crystal	symmetry	case	functional	remark	result	experimental value
wurtzite cadmium monoxide	-	+2% biaxial strain parallel to (0001)	WC	-	V/N 15.9 A^3/atom	unstrained CdO (Fm-3m): volume 12.95 Å³/atom (diffraction)
β-trilithium antimonide	-	in the Li3Bi lattice	GW (G₀W₀@PBE)	-	computed direct band gap 2.775 eV	Li3Sb (Fm-3m): smallest direct gap 3.1 eV (film, optical)
Ba2ScRuO6	R-3m	in the Ba2LaRuO6 lattice	PBEsol	-	maximum atom-resolved spin moment 1.872 Bohr magnetons	unstrained Ba2ScRuO6 (Fm-3m): ordered moment 2.04 μB (for Ru, 3 K, neutron powder diffraction)
La2Pt3Pd3	P-4m2	-	LDA	doubtful	DOS within ~0.2 eV of EF 0.481 states/eV per atom	-
ordered Sn0.25Ge0.125Si0.625	Cm	under uniaxial strain of +1% in the [100] direction	LAK	-	computed direct band gap 0.290 eV	-
Cs2LiCoF6	R-3m	-	PBEsol	-	maximum atom-resolved spin moment 2.974 Bohr magnetons	-
ordered Zn0.25Cd0.75O	P-43m	+0.5% biaxial strain parallel to (111)	LDA	-	V/N 14.6 A^3/atom	-
Ga2AlN3	P3m1	-	LDA (VWN)	-	orientationally averaged effective hole mass (harmonic average) 0.495 m₀	-
Mo2CoS4	C2/m	+2% biaxial strain in the (010) plane, other dimensions held	GFN1-xTB (tight binding)	-	DOS within ~0.2 eV of EF 0.765 states/eV per atom; E_strained − E_unstrained 9.375 meV/atom; average in-plane stress (σxx + σyy)/2 (tensile > 0) 4.347 GPa	-
K2Ge2Cl3Br3	P-4m2	in the Rb2Ge2Cl3Br3 lattice	PBEsol	-	orientationally averaged effective hole mass (harmonic average) 0.035 m₀	-
Al2GaN3	P3m1	-	PBEsol	-	V/N 10.8 A^3/atom	-
ordered In0.5Ga0.5N	P3m1	-	GW (G₀W₀@PBEsol)	-	computed energy band gap 0.74 eV	In0.5Ga0.5N (alloy, wurtzite, P63mc): band gap 1.75 eV (film, 295 K, optical absorption)
MnCoB2	P21/m	-	PBEsol	not the ground state	ρ_calc 7.240 g/cm3; mean distance to the closest neighbouring atom 1.962 Å; unit cell dimension a 3.952 Å; cell angle beta (conventional cell) 110.0 degrees; average distance from the Mn site to its 7 nearest neighbors 2.129 Å	-
BeTeO4	I-4	-	MACE-MPA-0 (machine-learned potential)	without LO-TO splitting	highest optical phonon frequency at Γ 789 1/cm	-
low cristobalite (silicon(IV) oxide)	-	-	PBEsol	doubtful	lattice parameter c 7.041 Å	a = 4.978, c = 6.948 Å (single crystal, single-crystal X-ray diffraction)
CdHgZnS3	Imm2	-	GLLB-SC	-	computed energy band gap 1.75 eV	-